Simulation summary

## K2TeBr4I2 [I4/m]
DD-r2SCANH results
computed smallest direct gap: 3.629 eV

## Ga2Al2As3Sb [Cmm2], +2% uniaxial strain along [010]
MACE-MPA-0 (machine-learned potential) results
energy relative to the unstrained cell: 2.332 meV/atom
uniaxial stress, positive in tension: 1.496 GPa

## stannite-type Cu2ZnSiTe4, +1.5% uniaxial strain along [110], other dimensions held
DFT-HSE06 results
computed band gap: 0.99 eV
expt.: unstrained Cu2ZnSiTe4 (stannite, I-42m): band gap = 1.47 eV (300 K, direct)

## Zr4AgCu [P4/mmm]
MACE-MPA-0 (machine-learned potential) results
shear modulus (Hill average): 38.23 GPa
Young's modulus (Hill average): 102.2 GPa
elastic constant C11: 157.9 GPa
elastic constant C12: 63.23 GPa
elastic constant C13: 93.84 GPa
elastic constant C33: 120.8 GPa

## Sr2PdIn3 [Cm]
r2SCAN+SOC results
density of states within about 0.2 eV of the Fermi level: 0.335 states/eV per atom

## Ca2Sn3PbTe6 [C2]
DFT-PBEsol results
remark: doubtful: it relaxed to a cell whose proportions differ from the given one's by over 8%
bulk modulus: 44 GPa

## MgHgZn2Se4 [R3m]
optB88-vdW results
remark: doubtful: the gap is so narrow that the bands may be inverted
hole mass (harmonic mean over directions): 0.162 m_e

## In4GaN5 [I-4]
DFT-HSE06 results
computed band gap: 0.90 eV
expt.: Ga0.2In0.8N (alloy, P63mc): band gap = 0.98 eV (film, 10 K, photoluminescence)

## Sc3Rh2In3 [P-62m]
DFT-PBEsol results
elastic constant C33: 128.9 GPa
elastic constant C44: 51.76 GPa
Poisson's ratio (Hill average): 0.312
longitudinal speed of sound in a polycrystal: 4.674 km/s
transverse speed of sound in a polycrystal: 2.445 km/s
elastic Debye temperature: 304.1 K

## MgGeAs2 [Pna21]
PET-MAD-S 1.6 (machine-learned potential) results
bulk modulus: 57 GPa

## TiMo3 [P4/mmm]
DFT (LDA) results
computed band gap: 0.00 eV

## LaPtSn [P-6m2]
HSEsol results
computed band gap: 0.00 eV

## rock-salt MgSe
DFT-r2SCAN results
mean lattice thermal conductivity at 300 K: 12.04 W/(m K)
mean lattice thermal conductivity at 300 K with a single isotope of each element: 12.44 W/(m K)

## BaCaAg2As2 [P-3m1], -1% biaxial strain in the (11-20) plane
DFT-HSE06 results
computed smallest direct gap: 0.529 eV
energy relative to the unstrained cell: 1.645 meV/atom
mean in-plane stress, positive in tension: -1.075 GPa

## W2S3Te [P3m1], -2% uniaxial strain along [11-20]
B1WC results
computed band gap: 1.30 eV

## Ru4TiO8 [C2/m]
DFT-PBEsol results
density of states within about 0.4 eV of the Fermi level: 0.565 states/eV per atom

## TaNb2Si6 [C222]
HISS results
computed band gap: 0.00 eV

## CaLa2Se3 [P-3m1]
DFT (LDA) results
volume: 26.0 Å³ per atom

## PdPtSn2S8 [P-1], +3.6% biaxial strain in the (100) plane
HSE06+D3(BJ) results
remark: without LO-TO splitting
top optical phonon: 349 cm⁻¹

## PtNO2F6 [Cmmm], at 3 GPa
rVV10 results
remark: without LO-TO splitting
top optical phonon: 2318 cm⁻¹

## Ag2BrCl [Cmmm], on the lattice of Na2BrCl
DFT-PBEsol results
lowest optical phonon at the zone centre (negative if imaginary): 23.46 cm⁻¹

## Cu3VS3Se [R3m], +1.5% uniaxial strain along [11-20]
DFT-PBEsol results
static permittivity: 8.3

## La3In2 [I4/mmm]
r2SCAN+SOC results
energy of formation: -0.48 eV per atom

## MgZnGe2As4 [I-4]
DFT-PBEsol results
bulk modulus: 62 GPa